At the PBEsol0 level, cubic Zr4Rh4SbAs3 [P-43m] shows a calculated smallest direct gap of 2.432 eV.
According to r2SCAN meta-GGA, MgTi3Ru4 [R-3m] (-1% biaxial strain in the (0001) plane) has a volume of 14 Å³ per atom.
According to mBJ, tetragonal CaAg2SnSe4 [I-42m] (lattice fixed to that of CaAg2SnS4) has a calculated smallest direct gap of 1.748 eV.
At the optB88-vdW level, monoclinic Ba2GaTe4 [P2_1/m] shows a calculated band gap of 0.0 eV.
In experiments on YSn2 (Cmcm), the formation enthalpy is -194.5 kJ/mol (direct isoperibol calorimetry). At the MACE-MPA-0 (machine-learned potential) level, YSn2 [Cmcm] shows a formation energy of -0.6 eV per atom.
At the r2SCAN+SOC level, tetragonal Ti2Cu2GeSiSb2 [P-4m2] shows a formation energy of -0.3 eV per atom.
At the r2SCAN meta-GGA level, CoOF [P41212] (remark: not the ground state) shows a density of states within about 0.4 eV of the Fermi level of 0.323 states/eV per atom, a spin polarisation near the Fermi level of -35.26 % and a largest spin moment on one atom of 1.767 μB.
At the DFT (PBEsol) level, tetragonal SrAg2AuGa4 [I4/mmm] (+3.6% [001] uniaxial strain) (remark: doubtful) shows an energy relative to the unstrained cell of 3.326 meV/atom.
According to HSE06 hybrid DFT, rhombohedral HfNF [R-3m] has an elastic constant C13 of 133.7 GPa, an elastic constant C33 of 226.2 GPa, an elastic constant C44 of 99.86 GPa, a Poisson's ratio (Hill average) of 0.345, a longitudinal speed of sound in a polycrystal of 5.228 km/s and a transverse speed of sound in a polycrystal of 2.544 km/s.
At the DFT (PBEsol) level, hexagonal Re2GaC [P-6m2] shows a volume of 12 Å³ per atom.
According to MACE-MPA-0 (machine-learned potential), orthorhombic TlPrCdSe3 [Cmcm] has a volume of 31 Å³ per atom.
According to rVV10, C4H8N10O8 [P-1] (at 1 GPa) (remark: doubtful) has a hole mass (harmonic mean over directions) of 4.053 m_e.